Calculated properties

Formula; Space group; Case; Theory; Remark; Result; experiment
SrMgAgBi; F-43m; -; PET-OMAD-S (machine-learned potential); without LO-TO splitting; highest-frequency Γ mode without LO–TO splitting 147 cm-1; -
Ta4W; I4/m; -; r²SCAN+SOC; -; atomic volume 17.6 Å³/atom; -
CsCl-type iron monosilicide; -; under an applied pressure of 3 GPa; LDA; -; "electronic density of states near the Fermi level (within about 0.2 eV) 0.358 states/eV per atom; ⟨v_F⟩ 2.028 10⁵ m/s"; -
Mo₂Se₂Te₄W; P3m1, #156; ε_biax = +2% in the (0001) plane; optB88-vdW; -; atomic volume 26.7 Å³/atom; -
magnesium gallium selenide; P4̄2m, #111; -; PET-OMAD-S+D3(BJ) (machine-learned potential); -; atomic volume 23.7 Å³/atom; -
Cu₂FeO₆Sr₃; C2/m, #12; -; HSE12s; -; magnetic moment 0.50 μB/atom; -
AuBaMg₂Zn; I4mm, #107; -; PET-MAD-S 1.6 (machine-learned potential); -; "Voigt–Reuss–Hill shear modulus 15.46 GPa; isotropic Young's modulus in the Voigt–Reuss–Hill (VRH) scheme 41.14 GPa; elastic tensor component C11 53.09 GPa; elastic tensor component C12 32.70 GPa; elastic tensor component C13 34.78 GPa; elastic tensor component C33 53.37 GPa"; -
SnV; P6/mmm, #191; -; TPSS; -; atomic volume 19.6 Å³/atom; -
Mo₂Rh₃RuSi₂; I4mm, #107; under uniaxial strain of -1.6% in the [110] direction; PBEsol; -; "electronic density of states near the Fermi level (within about 0.2 eV) 0.459 states/eV per atom; energy relative to the unstrained structure 4.856 meV per atom; uniaxial stress (+ tensile, − compressive) -7.689 GPa"; -
AlPt₂SiSr; I4̄m2, #119; -; HSE06; -; electronic density of states near the Fermi level (within about 0.2 eV) 0.414 states/eV per atom; -
ordered ZrTiSi₀.₅Ge₀.₅; Imma, #74; -; PET-OMAD-S (machine-learned potential); -; ΔE_f -0.83 eV per atom; -
SeSnTe; P3̄m1, #164; ε_biax = +3% in the (0001) plane; HISS; -; computed E_gap 0.00 eV; -
CaMg₂Sb₂; P3̄m1, #164; -; r²SCAN; -; atomic volume 28.5 Å³/atom; volume = 28.51 Å³/atom (diffraction)
Bi₂Cu₂O₂SSe; P4mm, #99; under uniaxial strain of +2.4% in the [001] direction; r²SCAN+D4; -; atomic volume 16.6 Å³/atom; -
CSeY₂; R3̄m, #166; -; PBEsol; -; computed E_gap 0.00 eV; -
Ge₂MnSe₄; R3̄m, #166; under an applied pressure of 1 GPa; SOGGA; -; magnetic moment 0.47 μB/atom; -
BaSiSr; F4̄3m, #216; -; PBEsol; -; ΔE_f -0.32 eV per atom; -
Cu₂MgSe₂; P3̄m1, #164; -; LDA; -; m_h* (harmonic average over directions) 0.581 m₀; -
AgAsO₄Zn; I4̄, #82; ε_biax = +0.75% in the (001) plane; HLE16; -; "average ε_∞ 2.753; long-wavelength index of refraction (isotropic average) 1.659; optical birefringence (extraordinary minus ordinary) -0.047"; -
BCuHgTe₄Zn; I4̄, #82; -; HSE06; -; computed E_gap 1.10 eV; -
Nb₄Pt; Fmmm, #69; in the unit cell of Nb₄Ni; PET-OMat-S (machine-learned potential); without LO-TO splitting; highest-frequency Γ mode without LO–TO splitting 236 cm-1; -
MoRh3Al2; P4/mmm; -; WC; -; electronic density of states near the Fermi level (within about 0.2 eV) 0.399 states/eV per atom; -
NbTa₂V₃; R3̄m, #166; -; HSE06; -; ΔE_f -0.10 eV per atom; -
Mg6TeS5; Cm; -; PET-OMat-S+D3(BJ) (machine-learned potential); without LO-TO splitting; highest-frequency Γ mode without LO–TO splitting 400 cm-1; -
AuCa₂Mg; Cmmm, #65; -; HSE06; -; atomic volume 27.8 Å³/atom; -
GaSnTi₄; P6̄m2, #187; -; r²SCAN; -; electronic density of states near the Fermi level (within about 0.2 eV) 0.908 states/eV per atom; -
Bi₃O₄Se₂Y; Amm2, #38; ε_biax = -0.5% in the (001) plane; HSE06; -; computed E_gap 2.16 eV; -
perovskite lanthanum yttrium oxide; -; ε_biax = -2.4% in the (001) plane; PET-OMAD-S (machine-learned potential); -; atomic volume 14.8 Å³/atom; -
NiCu3In2; P-3m1; +2.4% biaxial strain in the (10-10) plane, other dimensions held; MACE-MPA-0 (machine-learned potential); -; "energy relative to the unstrained structure 12.22 meV per atom; mean biaxial stress (tension positive) 5.107 GPa"; -
In₃O₆Sc; R3̄, #148; -; MACE-MPA-0 (machine-learned potential); -; incompressibility 149 GPa; -
AsGaSSe₃; P1, #1; -; PBEsol; -; atomic volume 25.2 Å³/atom; -
F₆KPtRb; P312, #149; -; SOGGA; without LO-TO splitting; highest-frequency Γ mode without LO–TO splitting 580 cm-1; -